With MACE-MPA-0 (machine-learned potential), we obtain for In2Al4P3Sb3 in P3m1 (-3% biaxial strain in the (11-20) plane, other dimensions held) an energy relative to the unstrained cell of 23.32 meV/atom and a mean in-plane stress, positive in tension of -5.004 GPa.
Calculations on GaCdSc in No. 187 with HSE06 yield a bulk modulus of 78 GPa.
Calculations on AlYLa<sub>2</sub>N in No. 123 with HSE06 (remark: doubtful: it includes the strain energy of another functional's geometry) yield a formation energy of -0.9 eV per atom.
With PBEsol, we obtain for BaSr7Si16 in Pm a volume of 25 Å³ per atom.
Calculations on alpha-Ta<sub>2</sub>C with r²SCAN yield a phonon-limited resistivity at 300 K of 14 μΩ cm. Experimentally, it has a resistivity of 49 μΩ cm (293 K).
Calculations on CTe<sub>2</sub> in No. 205 with vdW-DF2 (remark: without LO-TO splitting) yield a highest zone-center phonon of 1030 cm⁻¹.
Calculations on CuAu-ordered GaAlN2 in P-4m2 (+2.25% shear strain between [100] and [001]) with PET-OMAD-S (machine-learned potential) (remark: without LO-TO splitting) yield a highest zone-center phonon of 681 cm⁻¹.
Calculations on Lu<sub>6</sub>TeS<sub>12</sub> in No. 148 with r²SCAN yield a lattice constant a of 11.59 Å, a lattice constant c of 11.10 Å, a density of 6.024 g/cm³ and a mean distance to the nearest neighbour of 2.590 Å.
Calculations on TiZrTe<sub>4</sub> in No. 10 with LDA yield a theoretical band gap of 0.0 eV.
Calculations on Au<sub>2</sub>ScInSi<sub>2</sub> in No. 187 with PBEsol yield a lowest optical phonon at the zone centre (negative if imaginary) of 74.95 cm⁻¹.
Calculations on RhAl in No. 141 (keeping the AlCu lattice) with PBEsol+DMFT yield a largest lasting moment of a d shell in the paramagnet of 0.077 μB, a largest instantaneous moment of a d shell of 1.147 μB and a mass enhancement of the quasiparticles of 1.117.
Calculations on TaTiNbAu in P4mm with PBEsol yield a volume of 17 Å³ per atom.
Calculations on GaYF<sub>6</sub> in No. 148 with RS-DDH+SOC yield a theoretical smallest direct gap of 12.35 eV.
With WC, we obtain for FeCo<sub>2</sub>Si in No. 225 ((001) in-plane biaxial strain of +1.5%) a density of states within about 0.2 eV of the Fermi level of 1.159 states/eV per atom, a mean Fermi velocity of 2.141 10⁵ m/s, a spin polarisation near the Fermi level of -67.25 % and a largest spin moment on one atom of 2.741 μB. When unstrained FeCo2Si (L2_1 full Heusler, Fm-3m) is measured, the ordered moment is 2.6 μB (for Fe, 300 K, XMCD at L2).
Calculations on NiIr<sub>3</sub> in No. 187 with r²SCAN yield a resistivity from phonons at 300 K (in the basal plane) of 17.25 μΩ cm, a resistivity from phonons at 300 K (along c) of 16.01 μΩ cm, an electron-phonon coupling constant λ of 0.725 and an electrons' mean free path at 300 K of 3.470 nm.
With PBEsol+D3(BJ), we obtain for Au<sub>3</sub>SF<sub>2</sub> in No. 71 (+1.6% uniaxial deformation along [100]) a density of states within about 0.2 eV of the Fermi level of 0.252 states/eV per atom.
Calculations on lithium niobate-type TiMgO<sub>3</sub> with r²SCAN yield a lattice constant a of 5.067 Å, a lattice constant c of 13.73 Å, a density of 3.921 g/cm³ and a mean distance to the nearest neighbour of 1.895 Å. When it is measured, a = 5.077, c = 13.716 Å (LiNbO3-type, quenched from 21 GPa and 1600 °C, measured at ambient pressure, powder X-ray diffraction). When TiMgO3 (geikielite, R-3) is measured, the density is 3.895 g/cm³ (299 K, X-ray cell volume).
With MACE-MPA-0+D3(BJ) (machine-learned potential), we obtain for AlIn<sub>2</sub>ScO<sub>6</sub> in No. 12 (remark: without LO-TO splitting) a highest zone-center phonon of 679 cm⁻¹.
With r²SCAN, we obtain for Pt<sub>3</sub>Ti<sub>3</sub>Ge<sub>2</sub>Si in No. 119 (remark: doubtful) an electron effective mass of 0.56 electron masses.
Calculations on Rh<sub>4</sub>TiZrHf<sub>6</sub> in No. 107 with HISS yield a volume of 18 Å³ per atom.
Calculations on IrCsRb<sub>2</sub>O<sub>6</sub> in No. 225 with MS0 (remark: doubtful) yield a hole mass (harmonic mean over directions) of 7.886 m_e.
With MACE-MPA-0+D3(BJ) (machine-learned potential), we obtain for Ga<sub>3</sub>InP<sub>3</sub>As in No. 38 a volume of 22 Å³ per atom.
With optB86b-vdW, we obtain for V2Al in Cmcm (remark: doubtful: it includes the strain energy of another functional's geometry) a formation energy of -0.1 eV per atom.
With r²SCAN, we obtain for AgIrCu in P4/nmm a density of states within about 0.2 eV of the Fermi level of 0.838 states/eV per atom, a Drude plasma energy (mean over directions) of 6.166 eV, a Drude plasma energy (in the basal plane) of 7.191 eV, a Drude plasma energy (along c) of 3.260 eV, a resistivity times mean free path, ρλ (mean over directions) of 7.945 10⁻¹⁶ Ω m² and a resistivity times mean free path, ρλ (in the basal plane) of 5.958 10⁻¹⁶ Ω m².
Calculations on Ir<sub>2</sub>Nb<sub>5</sub>Ta in No. 139 with HSE06 yield a volume of 17 Å³ per atom.
Calculations on HgLiCsF<sub>6</sub> in No. 156 with HSE06 yield a formation energy of -1.7 eV per atom.
Calculations on YNiB2 in Amm2 (on the lattice of YNiC2) with HSE06 yield a lowest optical phonon at the zone centre (negative if imaginary) of 149.7 cm⁻¹.
Calculations on Gd<sub>2</sub>Si<sub>2</sub>O<sub>7</sub> in No. 12 (at 20 GPa) with rigid-ion Morse (force field) (remark: doubtful: it relaxed to a cell whose proportions differ from the given one's by over 8%) yield a lowest optical phonon at the zone centre (negative if imaginary) of 107.5 cm⁻¹.
With HISS, we obtain for InCuTi<sub>2</sub> in No. 123 (remark: doubtful) a largest spin moment on one atom of 0.885 μB.
With optB86b-vdW, we obtain for Al<sub>2</sub>AgNiRu in No. 107 ((001) in-plane biaxial strain of +0.75%) a theoretical band gap of 0.0 eV.
With r²SCAN, we obtain for Sr<sub>2</sub>LiNa<sub>3</sub>O<sub>4</sub> in No. 8 a volume of 15 Å³ per atom.
With r2SCAN+rVV10, we obtain for Bi<sub>4</sub>SnS<sub>7</sub> in No. 164 (+2.4% uniaxial deformation along [11-20]) a mean transverse strain of -0.800 %.